Calculated properties

Within r2SCAN+D3(BJ), Cd_{Al} (site 2 of 3) in trigonal ordered Ga0.625Al0.375Se [P3m1, no. 156] (1 out of 12) is found to have a calculated widest band gap in the vicinity of the Fermi level of 1.018 eV and a calculated energy separation between the highest filled and lowest empty states of 0.053 eV.
cubic ordered EuSe0.75S0.25 [Pm-3m, no. 221] was studied in DFT-PBE (remark: doubtful: it includes the strain energy of another functional's geometry), where its energy of mixing ΔE_mix (reference states: EuS and EuSe, both in space group Fm-3m) equals 12.43 meV/atom.
Within DFT (LDA), monoclinic HfGe2Si3N8 [Cm, no. 8] is found to have a mean atomic volume of 9.6 A^3/atom.
V_{N}⁰ (site 1 of 8) in monoclinic SnGeSi4N8 [Pm, no. 6] (supercell of 28 atoms) was studied in DFT (LDA) (remark: doubtful: the moment doesn't fit the electron count, so bands are partly filled on this k-mesh), where its calculated widest band gap in the vicinity of the Fermi level equals 0.855 eV and its calculated energy separation between the highest filled and lowest empty states equals 0.000 eV.
Within r2SCAN+D4, cubic ordered KBr0.75Cl0.25 [Im-3m, no. 229] is found to have a formation energy from the elements of -2.09 eV/atom.
Within RPBE, H_{i}⁰ in zincblende ZnSe [F-43m, no. 216] (supercell of 32 atoms, under zinc-rich conditions) (remark: doubtful: it includes the strain energy of another functional's geometry) is found to have a ΔE_f of 2.84 eV.
the orthorhombic Ta2O5(0 1 0) surface [Cmmm, no. 65] (slab thickness = 13.0 Å) was studied in DFT-PBEsol, where its calculated lowest direct bandgap equals 1.912 eV. Measurements on bulk Ta2O5 (Amm2) find a band gap of 4.0 eV (powder, diffuse reflectance).
Within PBE+D3, the 2H-AlP(10-10) surface (slab thickness = 16.6 Å) is found to have an electron affinity χ of 3.86 eV.
Within DFT-PBE, the ω-Zr(0001) surface (slab thickness = 11.4 Å) is found to have a DOS within ~0.2 eV of E_F of 1.188 states/eV per atom.
Within DFT-PBE, Ag_{i}⁰ in B1 AgBr (supercell of 32 atoms, under silver-rich conditions) (remark: doubtful: it includes the strain energy of another functional's geometry) is found to have a ΔE_f of 1.76 eV.
tetragonal Zr3Ga2 [P4/mbm, no. 127] was studied in DFT-PBEsol, where its a equals 7.288 Å, its c-axis lattice parameter equals 3.648 Å, its ρ equals 7.081 g/cm3, its average nearest-neighbor distance equals 2.697 Å and its smallest interatomic separation equals 2.546 Å. Measurements on it find a = 7.349, c = 3.692 Å (diffraction).
the L12 Fe3Pt(1 1 1) surface [Pm-3m, no. 221] (slab thickness = 8.6 Å) was studied in DFT-PBE, where its surface energy σ equals 1.92 J/m^2.
Within DFT-PBEsol, the monoclinic Cr3Se4(0 0 1) surface [C2/m, no. 12] (slab thickness = 16.8 Å) is found to have a total magnetic moment per atom of 1.37 Bohr magnetons per atom.
the trigonal Sc2O3(0001) surface [P-3m1, no. 164] (slab thickness = 5.5 Å) was studied in DFT (LDA), where its ionization energy equals 7.52 eV.
V_{In}⁰ in β-InSe (supercell of 32 atoms) was studied in PBE+D3 (remark: doubtful), where its total spin moment m_s of the cell equals 0.426 μB and its maximum spin magnetic moment on a single atom equals 0.045 μB.
Within DFT (LDA), V_{Ga}⁰ (site 1 of 3) in monoclinic InGa3Al2N6 [Cm, no. 8] (supercell of 36 atoms) (remark: doubtful: the moment doesn't fit the electron count, so bands are partly filled on this k-mesh) is found to have a total spin moment m_s of the cell of 1.44 μB and a maximum spin magnetic moment on a single atom of 0.361 μB.